Simulation summary

GaAs with 2×10¹³ cm⁻³ Ge at +0.48% strain by VASP (r2SCAN) => binding energy 26.0 meV, rms radius 3.69 nm, freeze-out temperature 36.5 K
Pb4PtZr3O12 in R3c, Tl on Pb's site by r2SCAN, against HSE06's band edges => defect's donor level, below the conduction-band bottom 2.38 eV, defect's acceptor level, above the valence-band top 1.00 eV, defect's deepest level, from the nearer band edge 1.00 eV
Al4Ga31In1N36:(Mg–P) by HSE06 with charge correction, and PBE+U band edges corrected to HSE06 => level above the valence edge 1.157 eV, luminescence energy 1.87 eV
Zr3AlC2 MAX phase in P63/mmc by DFT-PBEsol => magnetic moment 0.00 μB/atom
AlSbO4 (aluminium antimonate) in I4_1md, No. 109 by DFT-HSE06 => calculated least direct gap 3.46 eV
Hf3Ti2Sn3 in P63/mcm, (0001) surface by RPBE => adsorption energy of Cl by RPBE -2.23 eV, adsorption energy of OH by RPBE -2.01 eV, adsorption energy of Cl less that of OH by RPBE -0.22 eV
AgTaF6 (silver hexafluorotantalate) in P4_2/mcm, No. 132 by DFT-r2SCAN => formation energy -2.97 eV/atom
LiMgHf2Sb2 in P-4m2 by DFT-PBE => density 8.26 g/cm³, energy above competing phases 170 meV/atom, cohesive energy 3.89 eV/atom, states at Fermi level 0.62 per eV per atom
TiC-gated stack of 2.1-nm-thick HfO2 on 0.7-nm-thick SiO2 with 4 N at the second atomic plane and with 3 of the O-plane sites and 4 of the contact-plane sites left empty by DFT-PBEsol => work of separation 10.5 J/m²
HfNF in R-3m by DFT-r2SCAN => density 10.17 g/cm³, energy above competing phases 51 meV/atom, cohesive energy 6.81 eV/atom
Bi4 O9 Sm2 in P2_12_12, No. 18 by the Hubbard-I limit (on PBEsol, with multiplets scaled to measurement) => f ion's valence in the Hubbard-I limit 3, energy to bring an electron from the filled bands into the f shell, in the Hubbard-I limit 4.2 eV
KBeAs in P4/nmm, (001) surface by r2SCAN+rVV10 => ionization potential 1.54 eV